{"compound": "Fe₂CrCSn", "space_group": "P4/mmm", "system": "-2% biaxial strain parallel to (001)", "method": "rVV10", "density of states within about 0.2 eV of the Fermi level [states/eV per atom]": 0.875, "spin polarisation near the Fermi level [%]": -4.92, "largest spin moment on one atom [μB]": 1.067}
{"compound": "BiPd₉Fe₂", "space_group": "I4/mmm", "system": "pressure: 7.5 GPa", "method": "DFT (r2SCAN)", "remark": "not the ground state", "density of states within about 0.4 eV of the Fermi level [states/eV per atom]": 0.617, "spin polarisation near the Fermi level [%]": -40.98, "largest spin moment on one atom [μB]": 3.600}
{"compound": "hexagonal WC", "space_group": "P-6m2", "system": "+2.4% uniaxial strain along [1-100]", "lab value": "unstrained WC (P-6m2): volume 10.38 Å³/atom (diffraction)", "method": "PET-MAD-S 1.6 (machine-learned potential)", "volume [Å³ per atom]": 10.7}
{"compound": "RuTa", "space_group": "P4/mmm", "system": "pressure: 8 GPa", "lab value": "RuTa (L1_0, P4/mmm) at ambient pressure: density 14.83 g/cm³; RuTa (P4/mmm) at ambient pressure: a = 3.155, c = 3.206 Å (diffraction)", "method": "DFT (r2SCAN)", "lattice constant a [Å]": 3.021, "lattice constant c [Å]": 3.364, "density [g/cm³]": 15.25, "mean distance to the nearest neighbour [Å]": 2.719, "shortest distance from Ta to its first shell of neighbours [Å]": 2.719, "longest distance from Ta to its first shell of neighbours [Å]": 3.364}